{"formula": "GaAl4AsSb4 (11-20)", "sg": "No. 160", "case": "film thickness 4.3 Å", "xc": "vdW-DF3-opt2", "remark": "doubtful: it includes the strain energy of another functional's geometry", "surface energy γ [J/m²]": 0.57}
{"formula": "Ba4ZnO", "sg": "No. 63", "xc": "DFT-r2SCAN", "lattice parameter a [Å]": 10.49, "b-axis length [Å]": 9.412, "unit-cell parameter c [Å]": 10.88, "theoretical density [g/cm³]": 3.899, "mean nearest-neighbour distance [Å]": 2.662, "minimum nearest-neighbour distance [Å]": 2.501}
{"formula": "W3SiO8", "sg": "No. 21", "xc": "DFT-PBEsol", "mean atomic volume [Å^3/atom]": 10.6}
{"formula": "Nb3Ni", "sg": "No. 223", "case": "neutral vacancy on the Nb sublattice (VNb), periodic cell with 32 atoms", "xc": "DFT-HSE06", "DOS within ~0.4 eV of EF [states/eV per atom]": 0.702}
{"formula": "Ga2SiS (110)", "sg": "No. 122", "case": "film thickness 7.8 Å", "xc": "DFT-HSE06", "mean nearest-neighbour distance [Å]": 2.364, "extent of the slab's atomic coordinates along the surface normal [Å]": 7.085, "minimum nearest-neighbour distance [Å]": 2.333}
{"formula": "Ta7Mo", "case": "(100) thin film, thickness ≈ 9 Å, indexed as {110} in the underlying cubic cell, Cr substituted for the outermost Mo", "xc": "DFT-r2SCAN", "workfunction [eV]": 4.79}
{"formula": "Zr2Ni2GaSb", "sg": "No. 122", "xc": "r2SCAN+rVV10", "harmonic average of the effective mass of holes over crystal directions [mₑ]": 0.802}
{"formula": "Pd2AgGa", "case": "(110) thin film, ~8 Å thick, outermost Ag replaced by Cu", "xc": "DFT-PBEsol", "mean nearest-neighbour distance [Å]": 2.557, "vertical distance between the top and bottom atoms [Å]": 6.535, "shortest interatomic distance between a substituted site and the remainder of the film [Å]": 2.614}
{"formula": "Ti2Rh2CoCuAl2", "sg": "No. 115", "case": "Pb substituting for Al (PbAl), 1-in-8 replacement", "xc": "DFT-PBEsol", "energy of substitution [eV]": 2.23}
{"formula": "Ta3NbRu4", "sg": "No. 123", "case": "Pt substituting for Ru (PtRu) (site 4 of 4), 6.25% Pt substitution", "xc": "r2SCAN+SOC", "DOS within ~0.4 eV of EF [states/eV per atom]": 0.740}
{"formula": "CoNi5Cu4 (110)", "sg": "No. 123", "case": "film thickness 3.5 Å", "xc": "DFT-PBEsol", "net spin moment [μB/atom]": 0.46}
{"formula": "Ti2MoC2Si", "sg": "P3m1", "xc": "DFT-r2SCAN", "DOS within ~0.4 eV of EF [states/eV per atom]": 0.392}
{"formula": "Sr5Nb4O15", "sg": "No. 164", "xc": "DFT-r2SCAN", "harmonic average of the effective mass of holes over crystal directions [mₑ]": 1.431}
{"formula": "Ti6Ta2Mo", "sg": "No. 147", "case": "neutral vacancy on the Ta sublattice (VTa), 27-atom supercell, elemental reference states", "xc": "DFT-PBEsol", "formation energy [eV]": 1.40}
{"formula": "uranium monosilicide (USi)", "sg": "No. 62", "case": "(010) surface, film thickness 3.5 Å", "xc": "DFT-PBEsol", "DOS within ~0.2 eV of EF [states/eV per atom]": 1.954, "spin polarization ratio near the Fermi energy [%]": 66.90}
{"formula": "Pt6AuGa", "sg": "No. 123", "case": "neutral vacancy on the Ga sublattice (VGa), 32-atom supercell, elemental reference states", "xc": "PET-OMAD-S (machine-learned potential)", "formation energy [eV]": 2.63}
{"formula": "Cd5SeTe4", "sg": "Imm2", "case": "(010) surface, 11.3 Å film", "xc": "PBEsol+D3", "remark": "doubtful: it includes the strain energy of another functional's geometry", "surface energy γ [J/m²]": 0.46}
{"formula": "Ge7S2Se2Te3", "sg": "No. 8", "case": "neutral Se-on-S antisite (SeS) (site 1 of 2), periodic cell with 56 atoms", "xc": "DD-PBE0", "computed width of the largest electronic gap close to EF [eV]": 0.473, "computed gap between the highest occupied and lowest unoccupied levels [eV]": 0.473}
{"formula": "Ba2Ag4Sn3Ge", "sg": "No. 38", "xc": "DFT-HSE06", "computed bandgap [eV]": 0.00}
{"formula": "Ca2Pt4CuSi3", "sg": "No. 115", "case": "neutral Cu-on-Pt antisite (CuPt) (site 3 of 3), periodic cell with 30 atoms", "xc": "r2SCAN+SOC", "DOS within ~0.4 eV of EF [states/eV per atom]": 0.476}
{"formula": "Cu3Nb2O8", "sg": "No. 2", "case": "Ti substituting for Nb (TiNb), 1-in-4 replacement", "experiment": "Cu3Nb2O8 (P-1): band gap 2.5 eV (film, 145 nm, 295 K, UV-vis absorption edge)", "xc": "DFT-r2SCAN", "remark": "not the ground state", "computed width of the largest electronic gap close to EF [eV]": 0.987, "computed gap between the highest occupied and lowest unoccupied levels [eV]": 0.249}
{"formula": "Nb3CrFe8", "sg": "Cm", "case": "Au substituting for Fe (site 1 of 4), 1 in 24", "xc": "DFT-PBEsol", "remark": "doubtful: the cells may be in different spin or electronic states, so their differences needn't come from the stated change", "DOS within ~0.4 eV of EF [states/eV per atom]": 1.297, "spin polarization ratio near the Fermi energy [%]": 6.69, "total spin magnetic moment of the cell [Bohr magnetons]": 4.148, "largest local magnetic moment (spin contribution) [Bohr magnetons]": 2.267}
{"formula": "Ba5B4O10F2", "sg": "C2/c", "case": "Si substituting for B (site 2 of 2), 1 in 8", "xc": "DFT-PBEsol", "total spin magnetic moment of the cell [Bohr magnetons]": 1, "largest local magnetic moment (spin contribution) [Bohr magnetons]": 0.090}
{"formula": "Ba2CaB2S6", "sg": "C2/m", "case": "(100) surface, 5.0 Å film", "xc": "MS2", "electron affinity [eV]": 1.54}
{"formula": "Ba2LaRuO6", "sg": "R-3", "case": "Se substituting for O, 1 in 18", "xc": "DFT-HSE06", "remark": "not the ground state", "unit-cell parameter c [Å]": 15.03, "average distance from the dopant site to its nearest neighbor [Å]": 2.472, "ΔV_atom/V_atom [%]": 5.696}
{"formula": "Ti2NiAu", "sg": "P4mm", "case": "(110) surface, 8.9 Å film", "xc": "DFT-r2SCAN", "DOS within ~0.2 eV of EF [states/eV per atom]": 0.719}
{"formula": "In2GaP2Sb (100)", "sg": "No. 119", "case": "film thickness 6.3 Å", "xc": "HISS", "computed minimum direct energy gap [eV]": 1.072}
{"formula": "Co3GaAl3", "sg": "No. 166", "xc": "HSE12s", "DOS within ~0.4 eV of EF [states/eV per atom]": 0.201, "spin polarization ratio near the Fermi energy [%]": 10.17, "largest local magnetic moment (spin contribution) [Bohr magnetons]": 1.563}
{"formula": "LaYAg2 (110)", "sg": "No. 123", "case": "film thickness 7.7 Å", "xc": "DFT-r2SCAN", "surface energy γ [J/m²]": 0.95}
{"formula": "AgInGa2", "sg": "No. 123", "xc": "r2SCAN+SOC", "DOS within ~0.4 eV of EF [states/eV per atom]": 0.350}
{"formula": "molybdenum diphosphide (MoP2)", "sg": "No. 36", "case": "Ru substituting for Mo (RuMo), 1-in-12 replacement", "xc": "DFT-r2SCAN", "lattice parameter a [Å]": 3.154, "b-axis length [Å]": 11.18, "unit-cell parameter c [Å]": 5.003, "average nearest-neighbor distance at the 7-coordinate dopant site [Å]": 2.493, "ΔV_atom/V_atom [%]": -0.386}
{"formula": "ScZrPSe", "sg": "R3m", "xc": "DFT-PBEsol", "wavenumber of the lowest-lying optical phonon at the Brillouin zone centre (negative if imaginary) [cm-1]": 158.8}